Simulation summary

AgNi2S4 [P2/m], -1.6% isotropic strain within the (001) plane by PET-OMat-S (machine-learned potential) -> energy relative to the unstrained structure 3.568 meV atom⁻¹, average of the two in-plane principal stresses (tension taken as positive) -2.006 GPa
L12 uranium trialuminide, +2.25% strain applied along the [001] axis by LDA (remark: not the ground state) -> lowest zone-center optical phonon frequency (negative if imaginary) 176.6 1/cm
BiTlKH [P3m1] by GGA-PBEsol -> shear modulus (VRH average) 10.15 GPa, Young's modulus E in the Hill approximation 25.61 GPa, c11 50.32 GPa, c12 20.94 GPa, c13 9.55 GPa, c33 14.92 GPa
In2AlCu3Ir6 [C2/m] by GGA-PBEsol -> density of states N(E) averaged over approximately E_F ± 0.4 eV 0.958 states/eV per atom, shear modulus (VRH average) 69.38 GPa, Young's modulus E in the Hill approximation 188.8 GPa, ν_H 0.361, aggregate compressional wave velocity V_P 4.529 km s⁻¹, aggregate shear-wave velocity V_S 2.114 km s⁻¹
Sr4RaO5 [C2/m] by PET-MAD-S 1.6 (machine-learned potential) -> volume 18.5 A^3/atom
Ni2Se [Cmcm], -1% strain applied along the [001] axis by r2SCAN+rVV10 -> longest Ni–neighbour distance in the first coordination sphere 2.513 Å, strain averaged over the two transverse directions 0.333 %
In4BP5 [I-4m2] by GFN1-xTB (tight binding) -> bulk modulus 78 GPa
Fe8Mn3Pt2Ni3 [Amm2] by GGA-PBEsol (remark: doubtful) -> volume 11.5 A^3/atom
MnBa2TeO6 [P4/mmm] by r²SCAN -> density of states N(E) averaged over approximately E_F ± 0.2 eV 0.098 states/eV per atom, spin polarisation near the Fermi level 37.32 %, maximum site-projected spin moment 3.694 μ_B; vs observed: MnBa2TeO6 (Fm-3m): ordered moment = 4.34 μB (for Mn, 2.1 K, neutron powder diffraction)
Ni3PtS6 [R32] by GGA-PBEsol -> E_form -0.38 eV per atom
W5MoNb [Cm], +3% biaxial (001) strain at constant perpendicular cell length by GGA-PBEsol (remark: doubtful: it relaxed to a cell whose proportions differ from the given one's by over 8%) -> density of states N(E) averaged over approximately E_F ± 0.2 eV 0.429 states/eV per atom, energy relative to the unstrained structure 54.63 meV atom⁻¹, average of the two in-plane principal stresses (tension taken as positive) 17.54 GPa
Ti2Se3Te [P-6m2] by r2SCAN+rVV10 -> volume 23.7 A^3/atom